{"compound": "ScTiGa₂O₆", "space_group": "R3", "method": "PBEsol", "cell volume per atom [Å3/atom]": 10}
{"compound": "Ca3O2Se", "space_group": "P-3m1", "method": "SevenNet-0 (machine-learned potential)", "enthalpy of formation [eV atom⁻¹]": -2.5}
{"compound": "Sr₂TiNbO₆", "space_group": "P4/mmm", "system": "-1% biaxial strain in the (001) plane", "method": "PBE", "cell length a [Å]": 3.967, "lattice parameter c [Å]": 8.054, "crystallographic density Dx [g/cm^3]": 5.398, "mean distance to the closest neighbouring atom [Å]": 2.139, "shortest Sr–X distance (X in the first shell) [Å]": 2.738, "distance from strontium to the furthest atom in its first coordination sphere [Å]": 2.918}
{"compound": "In₂SbBr", "space_group": "P6̄m2", "system": "at 1.5 GPa", "method": "PBE+D3(BJ)", "crystallographic density Dx [g/cm^3]": 6.521, "mean distance to the closest neighbouring atom [Å]": 2.938, "shortest Br–X distance (X in the first shell) [Å]": 2.966, "distance from bromine to the furthest atom in its first coordination sphere [Å]": 2.966, "dilatation ΔV/V [%]": -32.74}
{"compound": "Zn₄Se₃S", "space_group": "Pm3̄m", "method": "PBE", "cell volume per atom [Å3/atom]": 19}
{"compound": "NaLi7O4", "space_group": "Cm", "system": "+1% biaxial strain in the (010) plane", "method": "HSE06@PBE", "computed band-gap energy [eV]": 5.9}
{"compound": "Ta₃Mo₅", "space_group": "Pmmm", "system": "+1.5% biaxial strain in the (010) plane", "method": "PBEsol", "computed band-gap energy [eV]": 0.0}
{"compound": "SnGe", "space_group": "P6₃mc", "method": "PBEsol", "aggregate shear-wave velocity VS [km s⁻¹]": 2.309, "Debye temperature derived from elastic moduli [K]": 249.5}
{"compound": "LiAg₃", "space_group": "I4/mmm", "method": "WC", "average DOS within approximately ±0.2 eV of the Fermi level [states/eV per atom]": 0.293, "average vF [10⁵ m/s]": 10.71}
{"compound": "In₂Ga₂N₃As", "space_group": "Pmm2", "system": "+1.5% biaxial strain in the (100) plane", "method": "PBEsol", "cell volume per atom [Å3/atom]": 16}
{"compound": "Co₆PtNi", "space_group": "P6̄m2", "method": "PET-OMat-S (machine-learned potential)", "Voigt–Reuss–Hill shear modulus [GPa]": 93.00, "Young's modulus (Voigt–Reuss–Hill average) [GPa]": 232.3, "second-order elastic constant C11 [GPa]": 284.6, "second-order elastic constant C12 [GPa]": 98.51, "second-order elastic constant C13 [GPa]": 72.91, "second-order elastic constant C33 [GPa]": 330.4}
{"compound": "CdZnTe₂", "space_group": "Pmn2₁", "system": "-1% biaxial strain in the (001) plane", "method": "r²SCAN", "cell volume per atom [Å3/atom]": 31}
{"compound": "Li3N", "space_group": "P6/mmm", "method": "PBE", "average ε∞": 5.865, "isotropically averaged refractive index n(λ → ∞)": 2.422, "measured": "refractive index 2.12 (at 589 nm, only one index listed)"}
{"compound": "high quartz (SiO₂)", "system": "-4.5% uniaxial strain along [1-100], other dimensions held", "method": "PBEsol", "remark": "doubtful", "reciprocal of the direction-averaged inverse hole effective mass [m_e]": 2.422}
{"compound": "hcp Co", "space_group": "P6₃/mmc", "method": "r²SCAN", "average DOS within approximately ±0.2 eV of the Fermi level [states/eV per atom]": 0.727, "DOS spin polarization near EF [%]": -68.58, "largest local magnetic moment (spin contribution) [μ_B]": 1.896, "measured": "ordered moment 1.71 μB (powder, for Co)"}
{"compound": "ZrNbN₂", "space_group": "P4/mmm", "method": "BLYP", "average DOS within approximately ±0.2 eV of the Fermi level [states/eV per atom]": 0.456, "average vF [10⁵ m/s]": 7.978}
{"compound": "Sn₃GeSi₂N₈", "space_group": "Pm", "system": "+0.75% biaxial strain in the (100) plane", "method": "PET-OMAD-S+D3(BJ) (machine-learned potential)", "cell volume per atom [Å3/atom]": 13}
{"compound": "Cu₆InSn", "space_group": "P4/mmm", "system": "on the lattice of Ag6InSn", "method": "PBE", "mean distance to the closest neighbouring atom [Å]": 2.985, "avg. NN distance at the Cu site (12 neighbors) [Å]": 3.005}
{"compound": "Zn₂SiGeP₄", "space_group": "Pc", "method": "r²SCAN", "reciprocal of the direction-averaged inverse hole effective mass [m_e]": 0.329}
{"compound": "InGa₃Te₂Se₂", "space_group": "P3m1", "system": "-4.5% biaxial strain in the (0001) plane", "method": "PBE+D3(BJ)", "cell length a [Å]": 3.813, "lattice parameter c [Å]": 16.82, "crystallographic density Dx [g/cm^3]": 5.777, "mean distance to the closest neighbouring atom [Å]": 2.555, "shortest Ga–X distance (X in the first shell) [Å]": 2.446, "distance from gallium to the furthest atom in its first coordination sphere [Å]": 2.613}
{"compound": "GeSi₂N₄", "space_group": "Cc", "method": "PBE0@PBE", "computed minimum direct energy gap [eV]": 5.821}
{"compound": "TaGeC₂", "space_group": "P3m1", "system": "P3m1 order with 12% unlike pairs", "method": "LDA", "enthalpy of formation [eV atom⁻¹]": 0.3}
{"compound": "TaMo₅N₆", "space_group": "C2/m", "system": "+2.4% uniaxial strain along [010]", "method": "PBEsol", "cell length a [Å]": 12.31, "b-axis length [Å]": 2.913, "lattice parameter c [Å]": 7.477, "crystallographic density Dx [g/cm^3]": 10.25, "mean distance to the closest neighbouring atom [Å]": 2.161, "shortest N–X distance (X in the first shell) [Å]": 2.147}
{"compound": "PdNi₃GeSi₃", "space_group": "Pm", "system": "+2% biaxial strain in the (100) plane, other dimensions held", "method": "r²SCAN", "average DOS within approximately ±0.2 eV of the Fermi level [states/eV per atom]": 0.287, "elastic strain energy [meV atom⁻¹]": 11.24, "average in-plane stress (tensile positive) [GPa]": 6.605}